DFT results

According to LDA, MnPt$_{2}$Co$_{9}$ in P$\bar{3}$m1, No. 164 has a net moment of 1.28 μB/atom. At the SCAN level, B1 scandium monosulfide shows a volume of 17.7 Å³/atom. In experiments on ScS (Fm-3m), the volume is 17.23 Å³/atom (diffraction). At the PBE level, RhMoAl$_{2}$ in P4/mmm, No. 123 shows a calculated band gap of 0.00 eV. According to PBE, LiNiAl2 in Fm-3m has a volume of 12.8 Å³/atom. At the LDA level, InGa$_{2}$AlO$_{6}$ in Cm, No. 8 (+1% uniaxial deformation along [010]) shows a mean electron mass of 0.25 m_e. At the PET-MAD-S 1.6 (machine-learned potential) level, Ga$_{3}$AlP$_{4}$ in P$\bar{4}$m2, No. 115 (at the lattice parameters of Ga$_{3}$AlAs$_{4}$) shows a bulk modulus of 49 GPa. According to PET-MAD-S 1.6+D3(BJ) (machine-learned potential), PbHgS$_{2}$ in R3m, No. 160 (at 3 GPa) has a volume of 22.6 Å³/atom. According to LDA, boron nitride (BN) in Fmm2, No. 42 has an energy relative to the P63/mmc structure of 0.72 meV/atom.